Computed values

A random alloy of Ir₀.₀₆₇Si₀.₉₃₃C in F4̄3m, No. 216 was studied in DFT-r2SCAN, where its mean atomic volume equals 11 Å^3/atom.

Within DFT-r2SCAN, fresnoite (Ba₂TiSi₂O₈) is found to have a mean atomic volume of 15 Å^3/atom. Experiment gives it a volume of 14.55 Å³/atom (diffraction).

Fr₂ZrW₃O₁₂ in C2, No. 5 was studied in DFT-r2SCAN, where its mean atomic volume equals 16 Å^3/atom.

Ca2SeCl2 in R-3m was studied in r²SCAN+rVV10, where its mean atomic volume equals 27 Å^3/atom.

BaAu₂Bi₄ in Cmmm, No. 65 was studied in r²SCAN+rVV10, where its mean atomic volume equals 30 Å^3/atom.

Sr₂MgRuO₆ in C2/m, No. 12 was studied in DFT-r2SCAN, where its mean atomic volume equals 12 Å^3/atom.

Within DFT-r2SCAN, La₃FeInS₇ in P6₃, No. 173 is found to have a mean atomic volume of 24 Å^3/atom. In the lab, it shows a volume of 23.27 Å³/atom (173 K, diffraction).

Within DFT-r2SCAN, a random alloy of Si0.633Ir0.367C in F-43m is found to have a mean atomic volume of 11 Å^3/atom.

A random alloy of Mg₀.₂₅₇Cd₀.₇₄₃Te in F4̄3m, No. 216 was studied in r²SCAN+rVV10, where its mean atomic volume equals 34 Å^3/atom.

Within DFT-r2SCAN, Ti₄C₃N in R3̄m, No. 166 is found to have a mean atomic volume of 10 Å^3/atom.

Within r²SCAN+U, orthorhombic LaFeO₃ in Pnma, No. 62 is found to have a mean atomic volume of 12 Å^3/atom. In experiments on it, the volume is 12.14 Å³/atom (275 K, diffraction).

A random alloy of Hf0.975Si0.025O2 in P21/c was studied in DFT-r2SCAN, where its mean atomic volume equals 12 Å^3/atom.

A random alloy of In6W0.5Te0.5O12 in R-3 was studied in DFT-r2SCAN, where its mean atomic volume equals 12 Å^3/atom.

fresnoite-type Ba₂VSi₂O₈ was studied in r²SCAN+U, where its mean atomic volume equals 15 Å^3/atom. When it is measured, the volume is 14.53 Å³/atom (diffraction).

chalcopyrite AgAlS₂ was studied in DFT-r2SCAN, where its mean atomic volume equals 21 Å^3/atom. Experiment gives AgAlS2 (I-42d) a volume of 20.80 Å³/atom (diffraction).

Within r²SCAN+rVV10, a random alloy of Cu₂CdSnTe₁.₅S₂.₅ in I4̄2m, No. 121 is found to have a mean atomic volume of 24 Å^3/atom.

Within DFT-r2SCAN, UAs₂ in P4/nmm, No. 129 is found to have a mean atomic volume of 22 Å^3/atom. Experiment gives it a volume of 21.15 Å³/atom (diffraction).

Within r²SCAN+rVV10, CuC4NH3I in P-1 is found to have a mean atomic volume of 13 Å^3/atom.

Within DFT-r2SCAN, CeSn₃ in Pm3̄m, No. 221 is found to have a mean atomic volume of 27 Å^3/atom. Experimentally, it has a volume of 26.14 Å³/atom (diffraction).

Within r²SCAN+rVV10, Ca3Cu2O4I2 in I4/mmm is found to have a mean atomic volume of 17 Å^3/atom.

A random alloy of Cu₀.₇₅Ni₀.₂₅WO₄ in P2/c, No. 13 was studied in r²SCAN+U (remark: The cell didn't keep the structure that is given, since it was strained by 5%, so its values are those of a distorted form), where its mean atomic volume equals 11 Å^3/atom.

Within r²SCAN+rVV10, a random alloy of Bi1.278Au0.722Se3 in R-3m (remark: The cell didn't keep the structure that is given, since its atoms moved up to 1.1 Å from their sites, so its values are those of a distorted form; Its Au was calculated without spin, though such an ion may have a moment. In our three tests the state with spin was the lower, so these values may be a wrong state's) is found to have a mean atomic volume of 27 Å^3/atom.

A random alloy of Ta₀.₇₅Mn₀.₂₅CoGe in Pnma, No. 62 was studied in DFT-r2SCAN, where its mean atomic volume equals 14 Å^3/atom.

A random alloy of Zr0.75Th0.25Ge2 in Cmcm was studied in DFT-r2SCAN, where its mean atomic volume equals 20 Å^3/atom.

Within r²SCAN+U, Ca₂CrSbO₆ in P2₁/c, No. 14 is found to have a mean atomic volume of 11 Å^3/atom.

Within DFT-r2SCAN, a random alloy of V₀.₃₇₅Mg₀.₆₂₅S in Fm3̄m, No. 225 is found to have a mean atomic volume of 17 Å^3/atom.

Ag(AsF₆)F in Pnma, No. 62 was studied in DFT-r2SCAN, where its mean atomic volume equals 15 Å^3/atom. In experiments on it, the volume is 14.36 Å³/atom (diffraction).

Ca₄Mn₂O₇ in Cmce, No. 64 was studied in r²SCAN+U, where its mean atomic volume equals 12 Å^3/atom.

Within DFT-r2SCAN, a random alloy of Zn₀.₅Hf₀.₅Rh in Pm3̄m, No. 221 is found to have a mean atomic volume of 15 Å^3/atom.

RbTlSnS₂ in C2/m, No. 12 was studied in r²SCAN+rVV10, where its mean atomic volume equals 31 Å^3/atom.

Within DFT-r2SCAN, a random alloy of Cu2Cd0.667Mg0.333SiSe4 in Pmn21 is found to have a mean atomic volume of 22 Å^3/atom.

Within DFT-r2SCAN, monoclinic Ag₂CO₃ is found to have a mean atomic volume of 13 Å^3/atom. As measured, it has a volume of 12.57 Å³/atom (diffraction).